DFT results

| compound | space group | case | method | remark | result | experimental value |
|---|---|---|---|---|---|---|
| USb | Pm-3m | - | PBEsol | - | mean density of states in a window of roughly ±0.4 eV centred on E_F 2.476 states/eV per atom; spin polarization near the Fermi level 77.43 %; maximum site-projected spin moment 2.340 Bohr magnetons | USb (NaCl type, Fm-3m): ordered moment = 2.8 μB (for U) |
| Ti3Co2Au3 | P-62m | Cu substituting for Au, 1 in 9 | r2SCAN | - | energy of substitution 0.5 eV | - |
| orthorhombic Ca3PbH2(110) slab | Cmcm, #63 | 13.9 Å film | r2SCAN | - | surface energy γ 0.9 J m⁻² | - |
| IrAuSn4 | - | (101) film, about 11 Å thick ({111} on the underlying cubic axes), with Pb for the outermost Sn | rMS-RPBEl | - | mean density of states in a window of roughly ±0.2 eV centred on E_F 0.387 states/eV per atom | - |
| rhombohedral HgAsP(11-20) slab | R3m, #160 | 5.2 Å film | v2-sregTM | - | IP 4.7 eV | - |
| HfZr2AuN | P4/mmm | - | r2SCAN | - | calculated density 10.95 g/cc; mean distance to the closest neighbouring atom 2.391 Å; avg. distance from Hf to its 2 NNs 2.194 Å; avg. distance from Zr to its 2 NNs 2.223 Å | - |
| SrMnGe | P4/nmm | (100) surface, 9.9 Å film | EV93 | - | mean density of states in a window of roughly ±0.2 eV centred on E_F 0.545 states/eV per atom; spin polarization near the Fermi level -13.37 %; maximum site-projected spin moment 2.754 Bohr magnetons | - |
| SrAuZnSi2 | I-4m2 | neutral Sr vacancy, 25-atom cell | r2SCAN+SOC | - | mean density of states in a window of roughly ±0.4 eV centred on E_F 0.276 states/eV per atom | - |
| tetragonal Ba2TaS2Se2(100) slab | I4/mmm, #139 | 11.9 Å film | PBEsol | - | workfunction 3.4 eV | - |
| monoclinic In7AlP7As | Pm, #6 | neutral In vacancy (VIn) (site 4 of 7), 32-atom cell | PBEsol | - | calculated widest band gap in the vicinity of the Fermi level 0.555 eV; calculated HOMO-LUMO energy gap ΔE_HL 0.000 eV | - |
| monoclinic H6AlO4I | C2/c, #15 | substitutional Ge on the Al site (GeAl), 1 in 4 | HSE06 | - | calculated widest band gap in the vicinity of the Fermi level 1.831 eV; calculated HOMO-LUMO energy gap ΔE_HL 1.831 eV; total spin magnetic moment of the cell 1 Bohr magnetons; maximum site-projected spin moment 0.265 Bohr magnetons | - |
| tetragonal Sc2CrPt9 | P4/mmm, #123 | substitutional Mn on the Sc site (MnSc), 1 in 4 | PBEsol | - | mean density of states in a window of roughly ±0.4 eV centred on E_F 0.812 states/eV per atom; spin polarization near the Fermi level 36.94 %; total spin magnetic moment of the cell 8.601 Bohr magnetons; maximum site-projected spin moment 3.813 Bohr magnetons | - |
| tetragonal Mg3CdTe4 | P-4m2, #115 | substitutional Bi on the Te site (BiTe) (next to 2 Cd and 2 Mg), 1 in 16 | PBEsol | doubtful | calculated widest band gap in the vicinity of the Fermi level 1.207 eV | Mg3CdTe4 (alloy, F-43m): band gap = 2.8 eV (film) |
| tetragonal MgAc2O4(100) slab | I4/mmm, #139 | 7.9 Å film | r2SCAN+D4 | - | surface energy γ 1.2 J m⁻² | - |
| tetragonal Ge2Si3 | I-4m2, #119 | neutral Si vacancy (VSi) (site 3 of 3), 30-atom cell | r2SCAN | - | mean outward relaxation of the nearest neighbours around the defect -0.147 Å; greatest distance moved by any host atom 0.243 Å | - |
| hexagonal NbCoP(10-10) slab | P-62m, #189 | 20.8 Å film | PBEsol | - | surface energy γ 2.9 J m⁻² | - |